DFT results

Compound & Symmetry & Case & Functional & Remark & Result & expt. \\
\hline
RhPtGe2 & #31 & silver-on-rhodium substitution (AgRh), substituted fraction x = 1/8 & HSE & - & mean density of states in a window of roughly ±0.4 eV centred on EF 0.190 states/eV per atom & - \\
ZrCo2Ni4 & #139 & - & GGA-PBEsol & - & S-wave velocity of the polycrystalline material 2.970 km/s; Debye temperature from elastic wave velocities 435.6 K & - \\
HfZrCS & R3m & - & r²SCAN & - & lattice parameter a 3.387 angstrom; lattice parameter c 18.33 angstrom & - \\
Cu2FeGeSe4 & #42 & aluminum-on-germanium substitution (AlGe), substituted fraction x = 1/4 & SevenNet-l3i5 (machine-learned potential) & - & energy of substitution -1.46 eV & - \\
rhombohedral MoB2 & - & iron-on-molybdenum substitution (FeMo), substituted fraction x = 1/8 & LDA & - & mean density of states in a window of roughly ±0.4 eV centred on EF 0.358 states/eV per atom & - \\
IrCo6Pt & Pmmm & neutral Co-on-Ir antisite, 32-atom cell, from the pure elements & GGA-PBEsol & - & formation energy E_f -0.19 eV & - \\
MnSnSb2O8 & #65 & neutral antisite manganese on the antimony sublattice (MnSb), simulation box of 24 atoms & HISS & not the ground state & total spin magnetic moment of the cell 12 μ_B; largest on-site spin moment 4.152 μ_B & - \\
reidite (ZrSiO4) & #88 & platinum-on-silicon substitution (PtSi), substituted fraction x = 1/8 & r²SCAN & - & lattice parameter a 4.791 angstrom; lattice parameter c 10.51 angstrom; relative change in volume per atom 1.865 % & - \\
Li3ClI2 & #44 & (100) face, slab thickness = 4.3 Å & GGA-PBEsol & - & surface energy γ 0.14 J/m² & - \\
cinnabar-type CdTe & - & vanadium-on-cadmium substitution, substituted fraction x = 1/12 & GGA-PBEsol & - & energy of substitution 1.11 eV & - \\
Ce2Si7 & #65 & (110) face, slab thickness = 17.1 Å & HSE & - & electron work function 4.30 eV & - \\
Mo6Ag & #69 & (001) face, slab thickness = 15.8 Å & PET-OMAD-S (machine-learned potential) & - & surface energy γ 3.05 J/m² & - \\
YRhPdZn & F-43m & (110) surface, 4.5 Å film & SevenNet-l3i5 (machine-learned potential) & - & surface energy γ 0.72 J/m² & - \\
NbPt12Al3 & #123 & indium-on-aluminum substitution (InAl) (site 2 of 2), substituted fraction x = 1/6 & optB88-vdW & doubtful: it includes the strain energy of another functional's geometry & energy of substitution 1.40 eV & - \\
TiO2-II & Pbcn & (110) surface, 10.5 Å film & vdW-DF-C09 & - & ionization energy 7.16 eV & TiO2 (P42/mnm): ionisation energy 7.67 eV (single crystal, (110) face, UPS work function plus XPS valence-band edge) \\
SrYPt2P2 & #164 & neutral boron interstitial defect (B_i), 24 atoms per supercell, pure elements as reference & MACE-MPA-0 (machine-learned potential) & - & formation energy E_f 1.73 eV & - \\